DFT results

## CO$_{2}$ (P4$_{2}$/mnm)
PET-OMat-S (machine-learned potential) results
remark: doubtful: it relaxed to a cell whose proportions differ from the given one's by over 8%
volume: 10.8 Å³ per atom
expt.: CO2 (Pa-3): volume 14.82 Å³/atom (150 K, diffraction)

## Zn4TeSe3 (P-43m)
PBE results
compression modulus: 53 GPa

## PtSnS$_{2}$Te$_{2}$ (P2/m), biaxially strained by -1.5% in the (001) plane
PBEsol results
lattice parameter b: 3.845 angstrom
c-axis lattice parameter: 6.692 angstrom
mass per unit volume: 7.411 g cm⁻³
average nearest-neighbor distance ⟨d$_{NN}$⟩: 2.532 angstrom
shortest S–neighbor distance in the first coordination shell: 2.396 angstrom
d$_{max}$ from S to its first coordination shell: 2.648 angstrom

## RbAlO2 (Pna21), -3% biaxial strain in the (001) plane
SevenNet-l3i5+D3(BJ) (machine-learned potential) results
volume: 15.3 Å³ per atom
expt.: unstrained RbAlO2 (Fd-3m): volume 15.47 Å³/atom (diffraction)

## NbAs (I41md)
PET-OMat-S (machine-learned potential) results
volume: 17.9 Å³ per atom
expt.: volume 17.39 Å³/atom (diffraction)

## columbite TiO$_{2}$, uniaxial strain ∥ [001]: +0.8%
PBEsol results
remark: doubtful
CBM effective mass: 1.90 m_e
expt.: unstrained TiO2 (anatase, I41/amd): electron mass 1 m_e (single crystal)

## InGaO$_{3}$ (indium gallium oxide) (Cm), biaxially strained by -1.5% in the (100) plane
PBE results
CBM effective mass: 0.17 m_e

## Ta3W2Pt5 (P4/mmm)
MACE-MPA-0 (machine-learned potential) results
remark: without LO-TO splitting
maximum zone-center phonon frequency (no LO-TO splitting): 160 1/cm

## ordered GaP$_{0.5}$As$_{0.5}$ (P$\bar{4}$m2), cell parameters taken from Al$_{2}$PAs
PBE+D4 results
elastic stiffness coefficient c$_{33}$: 119.0 GPa
elastic stiffness coefficient c$_{44}$: 60.70 GPa
VRH Poisson's ratio: 0.240
polycrystalline longitudinal sound velocity: 5.413 km/s
transverse acoustic velocity v$_{T}$ in polycrystalline form: 3.167 km/s
Debye temperature from elastic constants: 376.3 K

## Nb2W3C2N3 (P-6m2), -2% biaxial strain in the (0001) plane
MACE-MPA-0 (machine-learned potential) results
energy relative to the unstrained structure: 19.13 meV per atom
mean in-plane stress σ$_{∥}$ (positive = tensile): -16.13 GPa

## PbGeO$_{2}$ (P4/nmm)
MS2 results
calculated bandgap: 1.21 eV

## wurtzite GaN (P6$_{3}$mc), uniaxial strain ∥ [1$\bar{1}$00]: +1%
PBE results
avg. transverse strain ε$_{T}$: -0.228 %

## Nb$_{2}$O$_{5}$ (niobium oxide) (Pmm2), biaxially strained by +1% in the (010) plane
SevenNet-0 (machine-learned potential) results
volume: 13.2 Å³ per atom
expt.: unstrained Nb2O5 (C2/c): volume 11.91 Å³/atom (diffraction)

## SmVB3C (Pbam)
PBE results
unit cell dimension a: 5.845 angstrom
lattice parameter b: 11.29 angstrom
c-axis lattice parameter: 3.662 angstrom

## RuNiSi$_{4}$ (ruthenium nickel silicide) (R$\bar{3}$m)
MACE-MPA-0 (machine-learned potential) results
volume: 14.3 Å³ per atom

## Ti-Nb-Cu compound Ti$_{2}$NbCu$_{3}$ (P3m1)
r²SCAN+SOC results
density of states within about 0.2 eV of the Fermi energy: 0.976 states/eV per atom

## ordered Hf$_{0.5}$Zr$_{0.25}$Ti$_{0.25}$N (P2/m), biaxially strained by +2% in the (001) plane, cell otherwise fixed
optB88-vdW results
density of states within about 0.2 eV of the Fermi energy: 0.409 states/eV per atom

## fluorite-type SrCl$_{2}$ (Fm$\bar{3}$m), biaxially strained by -1% in the (001) plane
CHGNet 0.3.0 (machine-learned potential) results
volume: 28.7 Å³ per atom
expt.: unstrained SrCl2 (Fm-3m): volume 28.30 Å³/atom (diffraction)

## MgSiO$_{3}$ (Pbcn)
HSE06@PBE results
calculated lowest direct band-gap energy E$_{dir}$: 6.771 eV
expt.: MgSiO3 (enstatite, Pbca): band gap 8.8 eV (300 K, normal-incidence specular reflectance)

## Fe-Pd-Au compound FePd$_{6}$Au (P4/mmm)
EAM (force field) results
volume: 14.6 Å³ per atom

## SrCaMn2Bi4 (P4mm)
PET-OMat-S (machine-learned potential) results
remark: not the ground state; without LO-TO splitting
maximum zone-center phonon frequency (no LO-TO splitting): 170 1/cm

## YCl3 (P63/m)
PBEsol results
volume: 23.0 Å³ per atom
expt.: YCl3 (C2/m): volume 31.05 Å³/atom (diffraction)

## Ag5Pd3 (I4/mmm)
PET-OMat-S (machine-learned potential) results
volume: 16.8 Å³ per atom

## YScAlN$_{3}$ (yttrium scandium aluminum nitride) (Cm)
PBEsol results
formation energy per atom: -1.61 eV atom⁻¹

## MgZn2O3 (I-4m2), +1.2% biaxial strain in the (001) plane
SevenNet-l3i5 (machine-learned potential) results
softest optical mode frequency at q = 0 (negative if unstable): 120.8 1/cm

## ordered Sc$_{0.5}$Al$_{0.5}$N (C2/m), biaxially strained by +3% in the (001) plane
PBEsol results
unit cell dimension a: 10.34 angstrom
lattice parameter b: 3.115 angstrom
c-axis lattice parameter: 5.193 angstrom
mass per unit volume: 4.043 g cm⁻³
average nearest-neighbor distance ⟨d$_{NN}$⟩: 2.080 angstrom
shortest Sc–neighbor distance in the first coordination shell: 2.105 angstrom

## Ge$_{3}$N$_{4}$ (I$\bar{4}$3d)
PET-MAD-S 1.6 (machine-learned potential) results
volume: 11.2 Å³ per atom

## Al3PAsSb (Cm)
PBE results
⟨d$_{NN}$⟩ (Al site, 4-fold coordination): 2.521 angstrom

## TiCoSi (titanium cobalt silicide) (P$\bar{6}$2m), biaxially strained by -1.5% in the (0001) plane
PET-OMat-S (machine-learned potential) results
volume: 12.8 Å³ per atom

## Ag$_{3}$As (silver arsenide) (Pmm2), biaxially strained by -2% in the (001) plane
r2SCAN results
calculated bandgap: 0.00 eV

## ZnW$_{6}$SiS$_{6}$ (P$\bar{6}$)
r2SCAN results
remark: doubtful: it includes the strain energy of another functional's geometry
formation energy per atom: -0.14 eV atom⁻¹

## Ge$_{2}$Ta$_{2}$O$_{7}$ (Fd$\bar{3}$m)
MACE-MPA-0 (machine-learned potential) results
G$_{Hill}$: 79.64 GPa
Hill-averaged Young's modulus: 202.4 GPa
elastic stiffness coefficient c$_{11}$: 237.5 GPa
elastic stiffness coefficient c$_{12}$: 102.0 GPa
elastic stiffness coefficient c$_{44}$: 88.76 GPa
VRH Poisson's ratio: 0.271